First-principles data

At the DFT-r2SCAN level, Mn3Fe3Si2P [P-62m] shows a total magnetic moment per atom of 1.55 μB per atom.

According to DFT-PBE, Li5AlSi2 [Pmmn] has a volume per atom of 16.3 A^3/atom.

According to DFT-r2SCAN, Li5NiN2 [P6/mmm] has a ρ of 2.33 g/cm3, a cohesive energy per atom of 3.17 eV/atom and a density of states at the Fermi level of 0.29 per eV per atom.

According to DFT-PBE, Sr3SiO4I2 [C2/c] has a heat of formation of -2.64 eV/atom.

At the DFT-PBE level, ScNiBe2 [R-3m] shows a volume per atom of 12.1 A^3/atom.

According to DFT-r2SCAN, CsTlCd2Cl6 [P-6m2] has a total magnetic moment per atom of 0.00 μB per atom.

According to DFT-r2SCAN, ThRu2Ge2 [I4/mmm] has a total magnetic moment per atom of 0.00 μB per atom.

At the HSEsol level, CaThTe2 [P6_3/mmc] shows a total magnetic moment per atom of 0.00 μB per atom.

According to r2SCAN+U, Na3Sr2Bi5Ni2O18 [Cm] (remark: the magnetic order is undecided) has a total magnetic moment per atom of 0.13 μB per atom.

At the DFT-HSE06 level, lithium tetrahydridoborate (LiBH4) [F-43m] shows a calculated band gap of 7.78 eV.

According to DFT-HSE06, CsBaLa3Sb2Se3 [R3m] has a calculated band gap of 0.76 eV.

According to r2SCAN+rVV10, Lu2Bi2Hf3S12 [P1] has a total magnetic moment per atom of 0.00 μB per atom.

At the r2SCAN+U level, CoFe4GaO8 [R3m] shows a ρ of 5.31 g/cm3 and a signed distance to the hull of all other phases (positive above) of 33 meV/atom.

According to DFT-r2SCAN, scheelite-type sodium technetate(VII) has a shear elastic modulus of 15.9 GPa and a tensile modulus of 41 GPa.

At the DFT-r2SCAN level, Y2MnSi2 [Ibam] shows a maximum local magnetic moment of 3.35 μB, a saturation magnetisation μ_0M_s of 0.00 T, an absolute value of the spin polarization at EF of 0.0 % and an energy gain of the FM state over the most stable alternative spin configuration of -157 meV per magnetic atom.

At the DFT-r2SCAN level, YFeSnH [P4/nmm] (remark: the magnetic order is undecided) shows a maximum local magnetic moment of 2.97 μB, a saturation magnetisation μ_0M_s of 0.50 T, an absolute value of the spin polarization at EF of 0.0 % and an energy gain of the FM state over the most stable alternative spin configuration of 3 meV per magnetic atom.

At the DFT-r2SCAN level, Na2AgF4 [P2_1/c] shows a calculated band gap of 1.34 eV.

According to DFT-PBE, LiCaN2 [P6_3/mmc] has a maximum local magnetic moment of 0.21 μB, a saturation magnetisation μ_0M_s of 0.00 T, an absolute value of the spin polarization at EF of 0.0 % and an energy gain of the FM state over the most stable alternative spin configuration of -13 meV per magnetic atom.

At the DFT-HSE06 level, Hf(SO3)2 [P21/c] shows a calculated lowest direct bandgap of 5.48 eV.

According to optB86b-vdW, Ga2SnBr8 [C2/m] has a ρ of 4.01 g/cm3 and a signed distance to the hull of all other phases (positive above) of 3 meV/atom.

At the DFT-r2SCAN level, ScIrS3 [Pnma] shows a high-frequency dielectric constant ε∞ (r2SCAN) of 14.09.

Experiment gives Mg2V2O7 (P-1) a volume of 12.13 Å³/atom (diffraction). At the DFT-r2SCAN level, Mg2V2O7 [P-31m] shows a volume per atom of 14.1 A^3/atom.

At the r2SCAN linear response, Monte Carlo level, K2NiMnCl6 [P4/m] (transition: Néel) shows a linear-response Néel temperature TN of 264 K.

According to r2SCAN+U, BaCoF4 [I4_1/a] (remark: the magnetic order is undecided) has a total magnetic moment per atom of 0.00 μB per atom.

According to r2SCAN+D4, SbCl3F6 [P2_1/c] has a ρ of 3.04 g/cm3 and a signed distance to the hull of all other phases (positive above) of -11 meV/atom.

At the r2SCAN+U level, MgMn2TiO6 [R3] shows a total magnetic moment per atom of 0.80 μB per atom.

At the DFT-PBE level, RhReO2Cl4 [C2/m] shows a volume per atom of 23.5 A^3/atom.

At the DFT-HSE06 level, Sr2MnTeO6 [Fm-3m] shows a total magnetic moment per atom of 0.00 μB per atom.

According to r2SCAN+U fit to orders, mean field, cubic perovskite potassium trifluoronickelate (transition: Néel) has a MFA antiferromagnetic transition temperature T_N by energy-mapping analysis of 270 K.

At the DFT-PBE level, Sc3Ru3P2N [P-62m] shows a heat of formation of -0.78 eV/atom.

At the DFT-r2SCAN level, Na2ReO4Cl [P-4] shows a heat of formation of -1.87 eV/atom.

According to r2SCAN+rVV10, Li2Mg3(CN2)3(N3)2 [C2/m] has a ρ of 2.27 g/cm3, a signed distance to the hull of all other phases (positive above) of 52 meV/atom and a cohesive energy per atom of 5.02 eV/atom.